DFT results

We ran PBE on monoclinic cobalt monogermanide and found that its atomic volume is 13.4 Å³ per atom.
We ran PET-MAD-S 1.6 (machine-learned potential) on the (110) surface plane of MgIn (P4/mmm) (t<sub>film</sub> = 4.6 Å) and found that its surface formation energy is 0.62 J m⁻².
When the (11-20) surface plane of potassium lutetium sulfide (KLuS<sub>2</sub>) (R-3m) (t<sub>film</sub> = 8.0 Å) is calculated with r2SCAN, the calculated band gap E<sub>g</sub> is 3.02 eV. In the lab, KLuS2 (R-3m) shows an optical gap of 4.03 eV (at room temperature, by photoluminescence excitation, on Eu-doped single-crystalline platelets).
We ran RPBE+D3 on CuAl (P4/mmm) and found that its DOS near E<sub>F</sub> (about ±0.2 eV) is 0.346 states/eV per atom.
We ran PBE on Rb<sub>2</sub>Se<sub>3</sub> (Cmc2<sub>1</sub>) and found that its ΔH<sub>f</sub> is -0.81 eV per atom.
We ran PBE on NbMnP (Pnma) and found that its net magnetic moment μ is 0.35 μ_B/atom.
When cesium iodide (CsI) (Fm-3m) is calculated with PET-OMat-S (machine-learned potential), the atomic volume is 60.7 Å³ per atom. As measured, CsI (Pm-3m) has a volume of 47.62 Å³/atom (diffraction).
We ran r2SCAN on LaY<sub>2</sub>H<sub>6</sub>F<sub>3</sub> (R-3m) and found that its K<sub>0</sub> is 67 GPa.
We ran SevenNet-0 (machine-learned potential) on the (0001) surface of 4H-Ag (P63/mmc) (16.7 Å film) and found that its surface formation energy is 0.73 J m⁻². Experiment gives Ag (Fm-3m) a mean surface energy of 1.14 J/m² (crystal-vapour).
When lanthanum replacing yttrium in B2 MgY (on 1 of 16 sublattice sites) is calculated with PBE, the DOS near E<sub>F</sub> (about ±0.4 eV) is 1.046 states/eV per atom.
We ran optB88-vdW on SnSi5C6 (Cm) and found that its calculated maximum gap around the Fermi energy is 1.056 eV and its calculated energy gap between occupied and unoccupied states is 1.056 eV.
When the (11-20) surface plane of ordered Ga<sub>0.5</sub>Al<sub>0.5</sub>N (P3m1) (t<sub>film</sub> = 6.2 Å) is calculated with LDA, the surface formation energy is 2.32 J m⁻².
We ran PBE+D3(BJ) on the (11-20) surface of GeSiCSn (P3m1) (5.6 Å film) and found that its E<sub>vac</sub> − E<sub>F</sub> is 4.88 eV.
When a neutral tin vacancy (site 1 of 2) in ordered Sn<sub>0.75</sub>Ge<sub>0.25</sub>O<sub>2</sub> (Immm) (24-site supercell) is calculated with PBE, the net spin magnetic moment per cell is 3.999 μ_B and the max. atomic spin moment m<sub>s</sub> is 0.375 μ_B.
We ran r2SCAN on ThS (Fm-3m) (remark: doubtful) and found that its average v<sub>F</sub> is 5.333 10⁵ m/s.
We ran PBE on silicon replacing indium in ordered In<sub>0.5</sub>Al<sub>0.5</sub>N (P3m1) (on 1 of 9 sublattice sites) and found that its calculated maximum gap around the Fermi energy is 1.089 eV and its calculated energy gap between occupied and unoccupied states is 0.000 eV. When In0.5Al0.5N (alloy, wurtzite, P63mc) is measured, the optical gap is 2.56 eV (film, sputtered on sapphire, degenerate n-type 10^20-10^21 cm-3, Burstein-Moss shifted).